Calculated properties

HSE06 hybrid DFT run on CsAuO (cesium gold oxide) (space group Cmcm) finished: calculated band-gap energy = 2.4 eV
HSE06 hybrid DFT run on U3N4S (space group R-3m) finished: calculated band-gap energy = 0.0 eV
HSE06 hybrid DFT run on SnICl (space group Pmn2_1) finished: calculated band-gap energy = 3.1 eV
r2SCAN meta-GGA run on intermetallic Hf2Ni2Al (space group P4/mbm) finished: calculated band-gap energy = 0.0 eV
DFT (PBE) run on KMoF5 (potassium molybdenum fluoride) (space group P4/mmm) finished: calculated band-gap energy = 0.6 eV
HSE06 hybrid DFT run on SiB4S4 (space group I-4) finished: calculated band-gap energy = 2.6 eV
DD-r²SCANH with spin-orbit coupling run on YAcNb2O8 (space group I-4) finished: calculated band-gap energy = 6.4 eV
an optimally tuned hybrid with spin-orbit coupling run on HfGeBr6 (space group R-3) finished: calculated band-gap energy = 3.4 eV
G0W0 with spin-orbit coupling run on K2SnF6 (space group P-3m1) finished: calculated band-gap energy = 10.4 eV
HSE06 hybrid DFT run on Ba3BiCl3 (barium bismuth chloride) (space group Pm-3m) finished: calculated band-gap energy = 1.6 eV
r2SCAN meta-GGA run on HgMn(SCN)4 (space group I-4) finished: calculated band-gap energy = 2.4 eV
r2SCAN meta-GGA run on NaOsB2O6 (space group P2_1) finished: calculated band-gap energy = 0.9 eV
r²SCAN0 run on KAlSi3O8 (space group Pna2_1) finished: calculated band-gap energy = 8.0 eV
r2SCAN meta-GGA run on intermetallic Mn3Rh (space group I4/mmm) finished: calculated band-gap energy = 0.0 eV
HSE06 hybrid DFT run on intermetallic Sr3MgPbSn (space group Pmc2_1) finished: calculated band-gap energy = 0.2 eV
HSE06 hybrid DFT run on ZnCN2 (space group I-42d) finished: calculated band-gap energy = 4.9 eV [measured: band gap 4.32 eV (indirect gap)]